DFT results

With PET-OMat-S (machine-learned potential), we obtain for Ti2CSi (Pmmn) (remark: without LO-TO splitting) a maximum zone-center phonon frequency (no LO-TO splitting) of 639 cm-1. Calculations on ordered W0.25Mo0.75N (P-6m2) with SevenNet-0 (machine-learned potential) (remark: without LO-TO splitting) yield a maximum zone-center phonon frequency (no LO-TO splitting) of 568 cm-1. Calculations on CuAlO2 (P3m1) with SevenNet-0 (machine-learned potential) (remark: without LO-TO splitting) yield a maximum zone-center phonon frequency (no LO-TO splitting) of 818 cm-1. In the lab, CuAlO2 (rhombohedral delafossite, R-3m) shows a highest zone-centre phonon of 767.2 cm⁻¹ (Raman spectroscopy). With PBE+D3(BJ), we obtain for NbPtS2Se2 (P2/m) (remark: without LO-TO splitting) a maximum zone-center phonon frequency (no LO-TO splitting) of 317 cm-1. Calculations on CdI2-type hafnium(IV) selenide with r2SCAN+rVV10 (remark: without LO-TO splitting) yield a maximum zone-center phonon frequency (no LO-TO splitting) of 222 cm-1. With rigid-ion Morse (force field), we obtain for Cu2O (Pn-3m) (-3% uniaxial strain along [111]) (remark: without LO-TO splitting) a maximum zone-center phonon frequency (no LO-TO splitting) of 718 cm-1. When unstrained Cu2O (cuprite, Pn-3m) is measured, the highest zone-centre phonon is 605 cm⁻¹ (single crystal, infrared reflectance with Kramers-Kronig transformation). With GGA-PBE, we obtain for CuPt-ordered InGaP2 (R3m) (+1.5% biaxial strain in the (0001) plane) (remark: without LO-TO splitting) a maximum zone-center phonon frequency (no LO-TO splitting) of 333 cm-1. Experiment gives unstrained InGaP2 (alloy, F-43m) a highest zone-centre phonon of 372 cm⁻¹ (infrared transmission). With Tersoff (force field), we obtain for ordered Si0.5Ge0.5 (R-3m) (uniaxial strain ε = +1% along [11-20]) (remark: without LO-TO splitting) a maximum zone-center phonon frequency (no LO-TO splitting) of 504 cm-1. Experiment gives Si0.5Ge0.5 (diamond-type random alloy, Fd-3m) a highest zone-centre phonon of 490 cm⁻¹ (film, 300 K, Raman scattering). Calculations on zincblende beryllium selenide with GGA-PBEsol (remark: without LO-TO splitting) yield a maximum zone-center phonon frequency (no LO-TO splitting) of 509 cm-1. When BeSe (F-43m) is measured, the highest zone-centre phonon is 501 cm⁻¹ (film, Raman scattering). Calculations on ordered Mg0.5Zn0.5Se (P6_3mc) with GGA-PBE (remark: without LO-TO splitting) yield a maximum zone-center phonon frequency (no LO-TO splitting) of 318 cm-1. Calculations on TiW (Cmmm) (biaxially strained by -0.8% in the (010) plane) with EAM (force field) (remark: without LO-TO splitting) yield a maximum zone-center phonon frequency (no LO-TO splitting) of 296 cm-1. With SevenNet-l3i5 (machine-learned potential), we obtain for Sr2ScNbO6 (I4/m) (remark: without LO-TO splitting) a maximum zone-center phonon frequency (no LO-TO splitting) of 786 cm-1. With MACE-MPA-0 (machine-learned potential), we obtain for TiRhAl (P3m1) (remark: without LO-TO splitting) a maximum zone-center phonon frequency (no LO-TO splitting) of 274 cm-1. With GGA-PBE, we obtain for ScAlN2 (P3m1) (remark: without LO-TO splitting) a maximum zone-center phonon frequency (no LO-TO splitting) of 656 cm-1. With LDA, we obtain for tetragonal perovskite potassium metaniobate (biaxially strained by +2.25% in the (001) plane) (remark: without LO-TO splitting) a maximum zone-center phonon frequency (no LO-TO splitting) of 527 cm-1. Measurements on unstrained KNbO3 (orthorhombic perovskite, Amm2) find a highest zone-centre phonon of 602 cm⁻¹ (ceramic, 300 K, Raman scattering). With PET-OMat-S (machine-learned potential), we obtain for AuAlSSe (R3m) (remark: without LO-TO splitting) a maximum zone-center phonon frequency (no LO-TO splitting) of 333 cm-1.